Simulation summary

Crystal	Symmetry	Case	Method	Result	lab value
monoclinic CdZnOF₂	Cc	-	DFT-HSE06	computed least direct gap 2.48 eV	-
tetragonal Hf₄ON₄	I4/m	wavelength: 633, thickness: 10	DFT-r2SCAN	least plasma energy over polarisations 3.73 eV; ratio of the second-greatest to the greatest of the three principal plasma energies 0.54; width of the clear window above the lowest plasmon 0.12 eV; reflectance at 633 nm 60 %; plasmonic quality −ε1/ε2 at 633 nm 0.36; lightness L* 76	-
In2S3	Fddd	-	r2SCAN, of the electrons alone, at long wavelengths	birefringence 0.048; refractive index 2.690	In2S3 (γ, P-3m1): refractive index = 2.84 (300 K, Sb-doped)
monoclinic RbNaSiO₃	P2₁	-	DFT-r2SCAN	static dielectric constant 8.1	-
orthorhombic RaTe₂O₅	P2₁2₁2₁	-	DFT-r2SCAN	density 6.19 g/cm³; energy above competing phases 59 meV/atom; cohesive energy 4.17 eV/atom	-
rhombohedral Cs₄GeBr₃Cl₃	R3c	-	DFT-r2SCAN	net magnetic moment 0.00 μB per atom	-
cubic strontium boride (SrB₆)	Pm-3m	-	DFT-r2SCAN	density 3.45 g/cm³; energy above competing phases -253 meV/atom; states at Fermi level 0.01 per eV per atom	density = 3.39 g/cm³
orthorhombic potassium copper sulfide (KCu₄S₃)	Cmcm	-	r2SCAN+rVV10	formation energy -0.49 eV per atom	-
NaNbS2	P63/mmc	-	DFT-r2SCAN	volume 17.9 Å³ per atom	volume = 17.81 Å³/atom (diffraction)
tetragonal cesium silver mercury bromide (Cs₂AgHgBr₆)	I4/mmm	-	r2SCAN+rVV10	formation energy -1.13 eV per atom	-
orthorhombic sodium barium nickel silicide (Na₂BaNiSi₃)	Cmcm	-	r2SCAN+rVV10, from the Fermi surface	mean plasma frequency 3.06 eV	-
hexagonal lanthanum ruthenium boride (LaRu₃B₂)	P6/mmm	-	DFT-r2SCAN	volume 13.6 Å³ per atom	volume = 13.63 Å³/atom (diffraction)
tetragonal barium rhodium palladium arsenide (BaRhPdAs₂)	I-4m2	-	DFT-PBEsol	volume 21.2 Å³ per atom	-
trigonal RbInP₂Se₆	P312	-	DFT-HSE06	computed least direct gap 2.34 eV; density 3.70 g/cm³	-
trigonal cesium niobium tin bromide (Cs₂Nb₃Sn₅Br)	P-3m1	-	DFT-r2SCAN	density 4.56 g/cm³; energy above competing phases 176 meV/atom; cohesive energy 3.86 eV/atom; states at Fermi level 0.44 per eV per atom	-
cubic Ba₂CdTeO₆	Fm-3m	-	r2SCAN+rVV10	formation energy -2.25 eV per atom	-